Computed values

spinel ZnFe2O4 in Fd-3m
functional: hybrid DFT (HSE06)
remark: the highest of several
longitudinal optical phonon frequency at the Γ point: 644 cm^-1

BN in F-43m
functional: B3LYP
remark: of the electrons alone, at long wavelengths
refractive index (RI): 2.08
optical anisotropy Δn: 0.000
lab value: refractive index 2.12 (cubic); BN (hexagonal layered (hBN), P63/mmc): size of the birefringence 0.9 (single crystal, at 250 nm, optically negative, imaging spectroscopic ellipsometry)

δ-TaN in Fm-3m, at the r²SCAN equilibrium geometry
functional: RPA
ΔE_f: -0.9 eV atom⁻¹
lab value: TaN (hexagonal): formation enthalpy -251 kJ/mol (298 K)

orthorhombic LiGaS2
functional: vdW-DF3-opt2
cell length a: 6.535 Å
lattice constant b: 7.827 Å
unit-cell edge length c: 6.246 Å
lab value: a = 6.519, b = 7.872, c = 6.238 Å (diffraction, on the paper's own axes)